DFT results

PbPt2O3 in Cmmm was studied in r²SCAN, where its ρ equals 11.57 g/cm3, its nearest-neighbor distance averaged over all atoms equals 2.139 Å, its unit cell dimension a equals 4.005 Å, its b-axis length equals 12.81 Å, its cell parameter along the c axis equals 3.612 Å and its mean Pt-site bond distance (CN = 4) equals 2.029 Å.
InAl5P2As4 in Pmm2 was studied in SCAN, where its hole effective mass mh* harmonically averaged over directions equals 0.283 mₑ.
Within PET-OMat-S (machine-learned potential), MoCrC2Te2 in P2/m is found to have a lowest optical-branch frequency at the BZ center (negative for an imaginary mode) of -387.1 cm-1.
Within GGA-PBE, PtPd2NiSi4 in Pm (-0.8% biaxial strain in the (001) plane) is found to have an average volume per atom of 14.3 Å3/atom.
ordered Ge0.5Si0.5O2 in P2 was studied in r²SCAN, where its calculated lowest direct band-gap energy E_dir equals 5.156 eV.
Within MACE-MPA-0+D3(BJ) (machine-learned potential), 2H-SiC (+0.5% uniaxial strain along [0001]) is found to have an average volume per atom of 10.4 Å3/atom. Measurements on unstrained SiC (P63mc) find a volume of 10.34 Å³/atom (diffraction).
Within r²SCAN, K2Zn6O7 in P4_2/mnm (-1.6% biaxial strain in the (001) plane) is found to have a strain along the (001) plane normal of 1.709 %.
wurtzite HgTe in P6_3mc (on the lattice of CdTe) was studied in GGA-PBEsol, where its stiffness matrix element C44 equals 11.36 GPa, its ν_VRH equals 0.362, its vL (polycrystal) equals 2.790 km s⁻¹, its transverse sound velocity vt of the polycrystalline aggregate equals 1.298 km s⁻¹ and its Debye temperature from elastic constants equals 134.0 K. As measured, unstrained HgTe (F-43m) has a Poisson's ratio of 0.344 (isotropic average of measured elastic constants) and a longitudinal speed of sound of 2.76 km/s (298 K). As measured, unstrained HgTe (cubic, F-43m) has a Debye temperature of 143 K.
Within GGA-PBE, Mn4Co4Si3Ge in Pm is found to have a total magnetic moment per atom of 1.18 μB/atom.
Within GGA-PBEsol, BaSrHfNbO6 in I-4m2 is found to have a density of electronic states g(E) within roughly 0.4 eV on either side of the Fermi level of 0.231 states/eV per atom.
A two-dimensional (2D) nanosheet of ordered Hf0.5Zr0.5Se2 (-1.5% uniaxial strain along a shortest lattice vector) was studied in DFT-LDA, where its electron affinity χ equals 5.39 eV.
Within optB88-vdW, GeBi3SbS7 in P3m1 is found to have a calculated lowest direct band-gap energy E_dir of 0.577 eV.
Within BLYP, a sheet of Bi2SeTe2 is found to have an average two-dimensional elastic modulus E2D of 55.09 N/m.
Within DFT-LDA, HfNbNi2 in P4/mmm (at 6 GPa) is found to have a DOS(EF) of 1.012 states/eV per atom.
Within GGA-PBEsol, alpha-quartz SiO2 in P3_221 (-1.5% biaxial strain in the (0001) plane) is found to have a calculated E_gap of 5.81 eV. As measured, unstrained SiO2 (quartz, P3121) has a band gap of 9.0 eV (approximate).
Within GGA-PBE, Fe3Pd2BiAs in Fd-3m is found to have a unit cell dimension a of 12.21 Å.
Within SevenNet-l3i5 (machine-learned potential), AlInGa4N6 in Cm is found to have an average volume per atom of 12.2 Å3/atom.
Within rigid-ion Morse (force field), ordered Mg0.375Zn0.625O in P3m1 (P3m1 order with 25% unlike pairs) is found to have an average volume per atom of 11.8 Å3/atom.
Within SevenNet-l3i5 (machine-learned potential), Li2BiAsF12 in P-1 (-0.5% uniaxial strain along [001]) is found to have an energy relative to the unstrained structure of 0.028 meV/atom and a longitudinal stress in uniaxial tension (+) or compression (−) of -0.125 GPa.
CrMn2GaN in P4/mmm was studied in GGA-PBE, where its density of electronic states g(E) within roughly 0.2 eV on either side of the Fermi level equals 0.880 states/eV per atom, its degree of spin polarisation around EF equals -11.40 % and its maximum atom-resolved spin moment equals 1.965 Bohr magnetons.
Tl2Ga2SSe3 in P3m1 was studied in PBEsol+D3(BJ) (remark: doubtful: it includes the strain energy of another functional's geometry), where its E_f equals -0.31 eV/atom.
GeSSe in P3m1 (-1.6% biaxial strain in the (0001) plane) was studied in SevenNet-l3i5+D3(BJ) (machine-learned potential), where its lowest optical-branch frequency at the BZ center (negative for an imaginary mode) equals 134.4 cm-1.
LiCuIBr in P3m1 was studied in GGA-PBEsol (remark: without LO-TO splitting), where its top zone-centre optical mode equals 304 cm-1.
Within DFT-LDA, w-AlN is found to have an average volume per atom of 10.3 Å3/atom. In experiments on AlN (P63mc), the volume is 10.43 Å³/atom (diffraction).